Computed values

Compound, Symmetry, Case, Method, Remark, Calculated minimum vertical band gap [eV], observed
Ba2ZrSnO6, P4/mmm, +1.5% uniaxial strain along [001], HSE06@PBE, -, 4.179, "unstrained BaZr0.5Sn0.5O3 (alloy, Pm-3m): band gap 4.2 eV (UV-vis diffuse reflectance at room temperature)"
BaSc2TiO6, Imm2, -, HSE06, -, 4.643, -
SiGe, R-3m, -1.5% equibiaxial strain in (11-20), PBEsol, -, 0.785, -
PdZnP4, Pc, [001] axis strained uniaxially by -1%, PBEsol, -, 0.808, -
Ge4Si, Imma, "(010) biaxial strain, ε∥ = -2.25%, ε⊥ = 0", PBE, doubtful: the gap is so narrow that the bands may be crossed or inverted, 0.136, "Si0.2Ge0.8 (hexagonal (lonsdaleite, 2H) random alloy, P63/mmc): band gap 0.57 eV (nanostructure, 4 K, photoluminescence)"
GeSi2O6, C222, -1% biaxial strain in the (001) plane, HSE06@PBE, -, 6.606, -
CsMnI3, P6_3/mmc, +1% equibiaxial strain in (0001), LDA, -, 1.968, -
spinel Y2CdS4, -, +1.5% equibiaxial strain in (001), LDA, -, 0.807, -
Mg3CdS4, P-43m, -3% equibiaxial strain in (111), LDA, -, 2.454, -
GaAs, P6_3mc, lattice fixed to that of GaP, HSE06, -, 1.706, unstrained GaAs (F-43m): band gap 1.43 eV (bulk)
GeSc4Te7, P-3m1, -0.8% equibiaxial strain in (0001), HSEsol, -, 1.826, -
YAlO3, R-3c, on the lattice of LaAlO3, PBEsol, -, 5.006, -
Ge15Si, P3m1, -, HSE06, -, 0.444, -
NaTlO2, R-3m, -, r²SCAN+rVV10, -, 1.159, -
KBiTi2O6, P4/mmm, at p = 5 GPa, PBEsol, -, 2.336, "K0.5Bi0.5TiO3 (alloy, P4mm) at ambient pressure: optical gap 3.01 eV (ceramic, direct-gap Tauc plot, UV-visible Tauc plot)"
rock-salt CaS, Fm-3m, [001] axis strained uniaxially by +2%, B3LYP, -, 4.778, "unstrained CaS (NaCl structure, Fm-3m): smallest direct gap 5.34 eV (2 K, at X)"